We ran DFT-PBEsol on InN2Sc (space group R-3m) and found that its V/N is 11.9 A^3/atom.
When Sc3Zr2Co2 (space group C2/m) (at 4 GPa) is calculated with DFT-PBEsol, the V/N is 18.0 A^3/atom.
We ran DFT-PBEsol on Mg2Zn3Se4Te (space group Imm2) and found that its V/N is 25.0 A^3/atom.
When Cd3Zr (space group Pm-3m) is calculated with MS0, the V/N is 20.9 A^3/atom. Experiment gives Cd3Zr (P4/mmm) a volume of 20.99 Å³/atom (diffraction).
When Ag2Cu5Ni (space group Pmmm) is calculated with EAM (force field) (remark: doubtful: it relaxed to a cell whose proportions differ from the given one's by over 8%), the V/N is 13.5 A^3/atom.
When CCdFO3Rb (space group P-6m2) is calculated with SevenNet-0 (machine-learned potential), the V/N is 15.2 A^3/atom. Experiment gives CCdFO3Rb (P-6c2) a volume of 15.23 Å³/atom (293 K, diffraction).
We ran DFT-PBEsol on Ag2InNi3 (space group C2) and found that its V/N is 13.9 A^3/atom.
We ran OFR2 on AlCo2Si (space group Fm-3m) (ferromagnetic (111) sheets with alternating magnetization) and found that its V/N is 10.6 A^3/atom.
When C6F4I2 (space group P21/c) (2 GPa) is calculated with PET-OMat-S+D3(BJ) (machine-learned potential), the V/N is 15.7 A^3/atom. Experiment gives C6F4I2 (P21/c) at ambient pressure a volume of 17.39 Å³/atom (180 K, diffraction).
We ran DFT-PBEsol on NpSi3 (space group P4/mmm) ((001) biaxial strain, ε = +1.6%) and found that its V/N is 15.9 A^3/atom.
We ran DFT-HSE06 on Hf4Ir4Mo3WZr4 (space group P-43m) ((001) biaxial strain, ε = -1.5%) and found that its V/N is 17.2 A^3/atom.
We ran DFT-PBEsol on IrTi (space group Pm-3m) (12 GPa) and found that its V/N is 14.0 A^3/atom. In experiments on IrTi (P4/mmm) at ambient pressure, the volume is 15.21 Å³/atom (diffraction).
When GeIn4STe6 (space group P-3m1) ((0001) biaxial strain, ε = -2%) is calculated with r2SCAN+rVV10, the V/N is 28.9 A^3/atom.
We ran vdW-DF3-opt1 on HfMo6P4 (space group P-6m2) and found that its V/N is 14.6 A^3/atom.
When C8H7Cl4N2O2 (space group P21/m) is calculated with rVV10, the V/N is 11.7 A^3/atom. Experiment gives it a volume of 11.99 Å³/atom (100 K, diffraction).
When AgCu2Al (space group Pm) is calculated with PET-OMAD-S (machine-learned potential), the V/N is 13.6 A^3/atom.
When CeCu2Si2 (space group I4/mmm) (at 12 GPa) is calculated with DFT-PBEsol, the V/N is 14.6 A^3/atom. In experiments on CeCu2Si2 (I4/mmm) at ambient pressure, the volume is 16.59 Å³/atom (198 K, diffraction).
When MnCo (space group Pnma) is calculated with DFT-r2SCAN, the V/N is 10.1 A^3/atom.
We ran DFT-PBEsol on Ta6Zr6PdPt3 (space group R3) and found that its V/N is 18.1 A^3/atom.
When Ti2Pd2GaSb (space group Ama2) (at 5 GPa) is calculated with PET-OMat-S+D3(BJ) (machine-learned potential), the V/N is 17.6 A^3/atom.
We ran DFT-r2SCAN on CsAcS2 (space group P63/mmc) and found that its V/N is 35.2 A^3/atom.
We ran vdW-DF3-opt2 on Hg2MgSeTe2 (space group P3m1) and found that its V/N is 32.8 A^3/atom.
We ran GAM on Eu2H3Cl (space group P-3m1) (+0.8% biaxial strain in the (0001) plane) and found that its V/N is 17.8 A^3/atom.
We ran mBEEF on Al3LaPd2RhY2 (space group Amm2) and found that its V/N is 20.2 A^3/atom.